First-principles data

Q: What does DFT (LDA) give for Ba₂BiTaO₆ (space group #25)?
A: The calculated E_gap is 1.85 eV.
Measurements on Ba2BiTaO6 (R-3) find a band gap of 3.2 eV (film, 40 nm, optical absorption).

Q: What does DFT-HSE06 give for Ni2Se3 (space group P21/m)?
A: The calculated E_gap is 0.00 eV.